First-principles data

We ran DFT (PBEsol) on monoclinic VFeCo4B8 [No. 12] and found that its V/N is 7.6 A^3/atom.

When tetragonal PH4I [No. 129] is calculated with r²SCAN+D3(BJ), the V/N is 15.1 A^3/atom.

We ran DFT (r2SCAN) on Co4Ni4CuRu5 [Pm] (remark: doubtful) and found that its V/N is 12.1 A^3/atom.

When monoclinic AlNbO4 [No. 15] is calculated with SevenNet-0 (machine-learned potential), the V/N is 9.8 A^3/atom.

When KNa4I5 [I4/mmm] is calculated with PET-MAD-S 1.6+D3(BJ) (machine-learned potential), the V/N is 34.4 A^3/atom.

When monoclinic BaCaSr2Cd4 [No. 6] is calculated with DFT (r2SCAN), the V/N is 38.3 A^3/atom.

We ran rVV10 on rhombohedral Ca2SCl2 [No. 166] and found that its V/N is 25.7 A^3/atom.

We ran hybrid DFT (HSE06) on monoclinic LaY3O6 [No. 8] and found that its V/N is 14.2 A^3/atom.

When cubic TaCoGe [No. 215] is calculated with MACE-MPA-0 (machine-learned potential), the V/N is 16.1 A^3/atom.

We ran DFT (PBEsol) on orthorhombic TiGeO4 [No. 65] and found that its V/N is 10.0 A^3/atom.

When orthorhombic GaAl3P2As2 [No. 38] is calculated with DFT (r2SCAN), the V/N is 21.6 A^3/atom.

We ran PET-MAD-S 1.6 (machine-learned potential) on tetragonal Ta5Nb4Ru [No. 123] and found that its V/N is 17.6 A^3/atom.

When Ga2Si2O7 [C2/m] is calculated with MACE-MPA-0 (machine-learned potential), the V/N is 10.7 A^3/atom.

We ran rVV10 on monoclinic WO2Cl2 [No. 9] and found that its V/N is 20.9 A^3/atom.

When orthorhombic Ac4CoCl5 [No. 71] is calculated with SevenNet-l3i5 (machine-learned potential), the V/N is 30.9 A^3/atom.

We ran DFT (r2SCAN) on RbSrCl2Br [P4/mbm] and found that its V/N is 35.4 A^3/atom.

When cubic MgTaRu2 [No. 225] is calculated with PET-OMAD-S (machine-learned potential), the V/N is 14.8 A^3/atom.

When tetragonal PdPtCu2 [No. 123] is calculated with EAM (force field), the V/N is 13.0 A^3/atom.

We ran DFT (r2SCAN) on tetragonal MnNiAl2 [No. 123] (remark: doubtful) and found that its V/N is 12.7 A^3/atom.

When ZrPdIn2 [Cmcm] is calculated with r²SCAN+SOC, the V/N is 20.3 A^3/atom.

We ran mBEEF on Zr2TeSe [Pmc21] and found that its V/N is 22.6 A^3/atom.

We ran MACE-MPA-0+D3(BJ) (machine-learned potential) on orthorhombic In2SnO5 [No. 63] and found that its V/N is 14.4 A^3/atom.

When rhombohedral Cs2SnHgBr6 [No. 148] is calculated with SevenNet-0 (machine-learned potential), the V/N is 38.3 A^3/atom.

When tetragonal Ta5Rh4Pt [No. 123] is calculated with PET-OMat-S (machine-learned potential), the V/N is 16.0 A^3/atom.

When Mg4Rh8Al3Si [Pm-3m] is calculated with DFT (PBEsol), the V/N is 13.5 A^3/atom.

When hexagonal HfIrGe [No. 186] is calculated with DFT (r2SCAN), the V/N is 17.2 A^3/atom.

When Mg2La2ZnCdIn2 [P-4m2] is calculated with PET-MAD-S 1.6 (machine-learned potential), the V/N is 24.8 A^3/atom.

When Co7Pt [Immm] is calculated with DFT (r2SCAN), the V/N is 11.6 A^3/atom.

When NaO2 [Pa-3] is calculated with DFT (PBEsol), the V/N is 13.4 A^3/atom. In the lab, NaO2 (Pnnm) shows a volume of 13.53 Å³/atom (diffraction).

When orthorhombic Ca2CuO3 [No. 71] is calculated with SevenNet-0 (machine-learned potential), the V/N is 12.8 A^3/atom. When it is measured, the volume is 12.56 Å³/atom (diffraction).

When Sc2TeSeCl2 [C2/c] is calculated with PET-MAD-S 1.6+D3(BJ) (machine-learned potential), the V/N is 26.7 A^3/atom.

We ran PET-MAD-S 1.6 (machine-learned potential) on orthorhombic Zn3Pd5 [No. 65] and found that its V/N is 14.2 A^3/atom.